DFT results

Crystal  Space group  System  Functional  Remark  Volume [Å³ per atom]  experiment
CsC2O2  C2/m  [010] axis strained uniaxially by +2.4%  MS1  doubtful: it relaxed to a cell whose proportions differ from the given one's by over 8%  20.1  -
Rh2MgCaN2  P4/mmm  -  HSEsol  -  14.1  -
K3TlF4  Pm-3m  -  PET-MAD-S 1.6 (machine-learned potential)  -  19.7  -
Cu4NiCo5La2  Cmmm  -  r²SCAN  -  14.9  -
RhIrCuW  F222  -  r²SCAN  -  13.8  -
PtV5  Cmmm  -  r2SCAN+SOC  -  13.4  -
zinc blende Si0.5Ge0.5  -  -  GFN1-xTB (tight binding)  -  23.1  -
Ba2CrNbO6  Fm-3m  -  MS1  not the ground state  13.2  -
AuIrBa2N  P4/mmm  -  r2SCAN+rVV10  -  24.6  -
VF5  Cc  at 1.5 GPa  rVV10  doubtful: two programs disagree under rVV10  13.0  VF5 (Pnma) at ambient pressure: volume 14.16 Å³/atom (diffraction)
Cu2ZnSiS2Te2  C2  +0.75% biaxial strain in the (001) plane  vdW-DF-cx  -  22.4  -
MgZn2In2Se6  P1  -1% biaxial strain in the (100) plane  PBEsol  -  25.5  -
orthorhombic Cu3Ge  -  +0.75% isotropic strain within the (001) plane  r²SCAN  -  12.5  -
Cu5In  R32  -  r²SCAN  -  13.0  -
AuInAs2  P2/m  -  PET-OMat-S (machine-learned potential)  -  23.3  -
NbIrSn  F-43m  -  optB86b-vdW  -  19.9  -
Ga2BP3  Cmc21  -  PBEsol  -  16.8  -
Cu3Si  I4/mmm  -  LDA  -  11.3  -
ScLiK2I2Br4  I4/m  -  PBEsol  -  30.8  -
MgCaAsBr  P4/nmm  -  r²SCAN  -  25.1  -
PtTiY  P4/nmm  -  PET-OMat-S (machine-learned potential)  -  21.8  -
SnTl2ZnP4  I-42m  -  r2SCAN+rVV10  -  24.7  -
BeCu2Cl4  I-42m  at 4 GPa  GFN1-xTB (tight binding)  -  19.1  -
InGaSb2  P3m1  -  BLYP  -  35.9  -
ordered Zn0.5Cd0.5Sb2  Pc  -  GAM  -  36.8  -
InCoMn2  P4mm  -  HSE06  doubtful: it relaxed to a cell whose proportions differ from the given one's by over 8%  17.0  -
Pt2Hf  Cmcm  -  HSE06  -  17.1  -
SnPt2Ca  P4/mmm  -  vdW-DF3-opt2  -  19.0  -
SnVS2Te2  P3m1  -  LDA  doubtful  22.7  -
Zr2Mg3  R-3m  +3% isotropic strain within the (0001) plane  HISS  -  24.9  -
RhAuMnHf  F-43m  -  PBEsol  -  16.3  -
AgLiF2  R-3m  -  BEEF-vdW  -  13.0  -